Simulation summary

Gd2SiO4Te (Pbcm, orthorhombic)
functional: DFT (r2SCAN)
ΔH_f: -3.13 eV/atom

AuCu3-type TmIn3
functional: DFT (PBE)
remark: 4f moments left out
magnetization M: 0.00 Bohr magnetons per atom

La3Ir2PtGa3 (P-62m, hexagonal)
functional: DFT (r2SCAN)
ΔH_f: -0.91 eV/atom

ordered Cs0.5Rb0.5Cl (R-3m, rhombohedral)
functional: r2SCAN+rVV10
ΔH_f: -2.29 eV/atom

BaAlSnH (P3m1, trigonal)
functional: hybrid DFT (HSE06)
ΔH_f: -0.58 eV/atom

BaYMn2O6 (Fm-3m)
functional: DFT (r2SCAN)
maximum local moment m_max: 2.97 Bohr magnetons
magnetic polarization J: 0.71 T
spin polarization ratio at the Fermi energy (absolute value): 100 %
lowest energy among non-FM spin configurations, referenced to FM: 19 meV per magnetic atom

SrCaPb (Pnma, orthorhombic)
functional: r2SCAN+rVV10
shear modulus of elasticity: 21 GPa
elastic modulus: 52 GPa

ZrSi (Pnma)
functional: DFT (PBEsol)
magnetization M: 0.00 Bohr magnetons per atom

Li2Ti3Br8 (P3m1)
functional: DFT (r2SCAN)
density: 4.24 g/cc
formation energy ΔE_cp relative to the most competing phases: 60 meV per atom
energy of cohesion: 3.57 eV/atom

Re5CoAl3 (Fmm2, orthorhombic)
functional: DFT (r2SCAN)
density: 14.41 g/cc
formation energy ΔE_cp relative to the most competing phases: 73 meV per atom
energy of cohesion: 6.16 eV/atom
density of states at the Fermi level: 0.25 per eV per atom

MnNi6Al (Fm-3m)
functional: DFT (r2SCAN)
V/N: 11.1 Å³ per atom

SrGe2 (P6/mmm, hexagonal)
functional: DFT (r2SCAN)
V/N: 25.7 Å³ per atom
experiment: SrGe2 (P-3m1): volume = 25.11 Å³/atom (diffraction)

CsScMo2O8 (P-3m1)
functional: DFT (r2SCAN)
shear modulus of elasticity: 19.1 GPa
elastic modulus: 47 GPa

Na2Cu2Si4O11 (P-1, triclinic)
functional: a test of r2SCAN's magnetic order (no splitting calculated)
average altermagnetic spin splitting (HSE06): 0.000 eV

Er4Y3Ir2Po2F2 (Imm2)
functional: DFT (r2SCAN)
density: 9.61 g/cc
density of states at the Fermi level: 0.461 per eV per atom

KMgFe4As4 (P4/mmm, tetragonal), double counting: fixed, kelvin: 300
functional: PBEsol+DMFT at 300 K with a fixed double counting, paramagnetic
charge gap of the paramagnetic DMFT solution: 0.0 eV
effective mass enhancement from dynamical mean-field theory: 2.6
linear specific-heat coefficient γ (DMFT, per f.u.): 60.8 mJ/(mol K²)
largest long-time local moment (z component, paramagnetic DMFT): 0.7 Bohr magnetons
largest unscreened (instantaneous) local moment along one axis within DMFT: 2.01 Bohr magnetons

LiMnO2 (C2, monoclinic)
functional: DFT (r2SCAN)
density: 4.37 g/cc
formation energy ΔE_cp relative to the most competing phases: 36 meV per atom
energy of cohesion: 4.78 eV/atom
experiment: LiMnO2 (orthorhombic, Pmmn): density = 4.2 g/cm³

Mn5Ga2Sn (Imm2, orthorhombic)
functional: r2SCAN+rVV10
magnetization M: 0.00 Bohr magnetons per atom

Eu2YAgSe4 (I4/mmm, tetragonal)
functional: DFT (r2SCAN)
density: 6.36 g/cc
formation energy ΔE_cp relative to the most competing phases: 41 meV per atom
energy of cohesion: 4.52 eV/atom
density of states at the Fermi level: 0.09 per eV per atom

Lu2ZnTiO6 (R3)
functional: hybrid DFT (HSE06)
theoretical direct band gap: 5.21 eV

FeScF6 (R-3, rhombohedral)
functional: r2SCAN+U
theoretical direct band gap: 4.24 eV

BaCuSi2O6 (P2/m)
functional: DFT (r2SCAN)
theoretical direct band gap: 1.94 eV

Tl2PbSnSe4 (C2, monoclinic)
functional: r2SCAN+rVV10
ΔH_f: -0.51 eV/atom

NiTiF6 (R-3, rhombohedral)
functional: r2SCAN+U
theoretical electronic band gap with the voids filled by Li atoms: 2.00 eV

NaLu2O2N (P-3m1)
functional: DFT (r2SCAN)
V/N: 13.2 Å³ per atom

Na2Fe5F12 (P-1, triclinic)
functional: r2SCAN+U
ΔH_f: -2.58 eV/atom

LaEuO3 (P3m1, trigonal)
functional: DFT (r2SCAN)
remark: the magnetic order is undecided
magnetization M: 1.20 Bohr magnetons per atom

Fe2HfN3 (R3m, rhombohedral)
functional: DFT (r2SCAN)
maximum local moment m_max: 3.24 Bohr magnetons
magnetic polarization J: 0.00 T
spin polarization ratio at the Fermi energy (absolute value): 0.0 %

BaS2 (C2/c)
functional: r2SCAN+rVV10
bulk modulus B_0: 40 GPa

MnFe2O2F4 (P42/mnm, tetragonal)
functional: HSE06+D3
theoretical direct band gap: 2.36 eV
density: 4.45 g/cc

SrCdPb (Pnma, orthorhombic)
functional: DFT (r2SCAN)
V/N: 30.5 Å³ per atom

RbPtF3 (Pm-3m, cubic)
functional: DFT (r2SCAN)
density: 6.71 g/cc
energy of cohesion: 3.63 eV/atom